Calculated properties

| formula | symmetry | theory | result | measured |
|---|---|---|---|---|
| Co$_4$SnS$_8$ | No. 216 | r2SCAN meta-GGA | mean Bader basin volume V$_{Bader}$ of Co 9.4 Å3; mean Bader basin volume V$_{Bader}$ of Sn 19.1 Å3; mean Bader basin volume V$_{Bader}$ of S 21.8 Å3 | - |
| CaPd4In2Ga | R-3m | r2SCAN meta-GGA | G 23.5 GPa; elastic modulus (E) 63.2 GPa; Poisson's ratio (μ) 0.35; ρ 8.81 g/cc; bulk modulus 45.2 GPa; universal elastic anisotropy index 3.1 | - |
| LaHf2CuP4 | Cmcm | r2SCAN meta-GGA | shortest Cu–P distance 2.27 Å; shortest Hf–P distance 2.60 Å; shortest La–P distance 2.89 Å | - |
| ScAg$_2$Sb | No. 123 | r2SCAN meta-GGA | optical reflectivity R at 450 nm 47 %; optical reflectivity R at 550 nm 51 %; optical reflectivity R at 633 nm 53 %; optical reflectivity R at 650 nm 53 % | - |
| Sc5CoIr4 | P4/mmm | r2SCAN meta-GGA | magnitude of m$_s$(Co) with SOC 1.31 μB; spin contribution to the total magnetic moment with SOC 0.42 μB per formula unit | - |
| K$_2$ThPuSe$_4$ | No. 10 | r2SCAN+rVV10 | magnitude of m$_s$(Pu) with SOC 5.00 μB | - |
| TaNiSe5 | Cmcm | r2SCAN+rVV10 | density of states at the Fermi level 0.21 per eV per atom | - |
| LaYCu$_2$Ge$_2$ | No. 164 | r2SCAN meta-GGA | Cu 3d orbital occupancy per atom 9.7; occupied Cu 3d band center relative to the Fermi level -3.41 eV; Ge 4s orbital occupancy per atom 1.4; occupied Ge 4s band center relative to the Fermi level -8.79 eV; Ge 4p orbital occupancy per atom 3.4; occupied Ge 4p band center relative to the Fermi level -2.46 eV | - |
| CaMgPd | No. 62 | r2SCAN meta-GGA | perceptual lightness L* 87; CIE 1976 a* coordinate -1; CIE 1976 b* coordinate 11; C*$_{ab}$ 11 | - |
| C$_{15}$H$_{11}$ClN$_4$ | No. 2 | r2SCAN+rVV10 shifted to the HSE06 gap | principal refractive index at 589 nm (15° from b) 1.60; 589 nm refractive index along an indicatrix axis inclined at 28° to a 2.03; n(589 nm) at 30° from c 2.89 | - |
| Zr$_2$TiNi | No. 99 | r2SCAN meta-GGA | absorption cross section per particle volume (C$_{abs}$/V) for a small sphere immersed in water, 400 to 700 nm 15 μm²/μm³; absorption cross section per particle volume (C$_{abs}$/V) for a small sphere immersed in water, 700 to 1350 nm 3.6 μm²/μm³ | - |
| Ba$_3$GaSb$_3$ | No. 62 | r2SCAN+rVV10 | G 18.7 GPa; elastic modulus (E) 47.4 GPa; Poisson's ratio (μ) 0.27; ρ 5.25 g/cc; bulk modulus 34.3 GPa; universal elastic anisotropy index 0.52 | density 5.28 g/cm³ (orthorhombic, calculated from X-ray cell) |
| La$_8$Ir$_4$Ag | No. 12 | r2SCAN meta-GGA | Ag 4d orbital occupancy per atom 9.8; occupied Ag 4d band center relative to the Fermi level -5.24 eV | - |
| Rb$_3$MnIn$_3$Br$_8$ | No. 166 | r2SCAN+U+rVV10 | calculated smallest valence-to-conduction band separation at the same k-point 3.10 eV | - |
| Cu15AuZn4 | P4/mmm | r2SCAN meta-GGA | width of the photon-energy range with hyperbolic dispersion 0.00 eV; average imaginary part of the interband relative permittivity (800–2500 nm) 14 | - |
| Fe$_3$Ge | No. 139 | r2SCAN meta-GGA | mean atomic volume 12 Å³/atom | Fe3Ge (P63/mmc): volume 12.21 Å³/atom (diffraction) |
| Pb$_4$HgSe$_5$ | No. 139 | r2SCAN+rVV10 | mean Bader basin volume V$_{Bader}$ of Pb 25.5 Å3; mean Bader basin volume V$_{Bader}$ of Hg 23.8 Å3; mean Bader basin volume V$_{Bader}$ of Se 30.8 Å3 | - |
| scheelite-type NH$_4$TcO$_4$ | - | r2SCAN+rVV10 | G 10.7 GPa; elastic modulus (E) 28.5 GPa; Poisson's ratio (μ) 0.33; ρ 2.85 g/cc; bulk modulus 27.0 GPa; universal elastic anisotropy index 0.96 | density 2.73 g/cm³ |
| Ag2GeSbTe4 | P2/m | r2SCAN+rVV10 | elastic stiffness C46 11.7 GPa | - |
| Li2CO3 | P63/mcm | r2SCAN meta-GGA | effective mass of holes in the a–b plane 1.7 mₑ; c-axis hole effective mass 4.9 mₑ | - |
| CsLuMgSe$_3$ | No. 63 | r2SCAN+rVV10 | distance to the convex hull 11 meV atom⁻¹; cohesive energy 4.34 eV per atom; ρ 5.25 g/cc | - |
| rhodonite (CaMn$_4$Si$_5$O$_{15}$) | - | r2SCAN+U | elastic stiffness C44 54.3 GPa; elastic stiffness C55 47.0 GPa; elastic stiffness C66 42.0 GPa; elastic stiffness C14 4.5 GPa; elastic stiffness C15 4.3 GPa; elastic stiffness C16 4.9 GPa | - |
| LaInGe | No. 156 | HSE06 hybrid DFT | calculated SOC-corrected band gap 0.00 eV | - |
| cesium trichlorocuprate(II) | No. 178 | r2SCAN+rVV10 | distance to the convex hull 0.0 meV atom⁻¹; cohesive energy 3.25 eV per atom; ρ 3.81 g/cc | - |
| Ba$_3$PdAl$_{10}$O$_{20}$ | No. 12 | r2SCAN meta-GGA | effective electron mass at 3° to the a direction 49 mₑ | - |
| CdMn2O4 | I41/amd | r2SCAN meta-GGA | avg. spin mag. moment per Mn (own + induced) 3.93 μB | - |
| NbPd$_4$Au$_3$ | No. 139 | r2SCAN meta-GGA | zz component of the Nb electric-field-gradient tensor in its principal axis system -0.66 ×10²¹ V/m²; EFG asymmetry parameter η at the Nb site 0.00; magnitude of e²qQ/h at the Nb site 5.07 MHz; frequency of the uppermost Nb NQR line 0.845 MHz; zz component of the Pd electric-field-gradient tensor in its principal axis system -6.23 ×10²¹ V/m²; EFG asymmetry parameter η at the Pd site 0.42 | - |
| Cu$_8$Au$_4$Ge | No. 25 | r2SCAN meta-GGA | absorption cross section per particle volume (C$_{abs}$/V) for a small sphere immersed in water, 400 to 700 nm 22 μm²/μm³; absorption cross section per particle volume (C$_{abs}$/V) for a small sphere immersed in water, 700 to 1350 nm 2.1 μm²/μm³ | - |
| Ti$_2$PdPt$_3$ | No. 65 | r2SCAN meta-GGA | magnitude of e²qQ/h at the Pd site 71.2 MHz; frequency of the uppermost Pd NQR line 20.6 MHz | - |
| Ca2PdPtGe4 | Amm2 | r2SCAN meta-GGA | Ge 4p orbital occupancy per atom 3.0; occupied Ge 4p band center relative to the Fermi level -3.30 eV | - |
| MgTiCu4In2 | P4/mmm | r2SCAN meta-GGA | elastic stiffness C11 202 GPa; elastic stiffness C12 24.5 GPa; elastic stiffness C13 94.2 GPa; elastic stiffness C33 135 GPa; elastic stiffness C44 72.3 GPa; elastic stiffness C66 19.5 GPa | - |
| Sr$_3$Ga$_2$S$_6$ | No. 15 | r2SCAN meta-GGA | electron band mass 0.85 mₑ | - |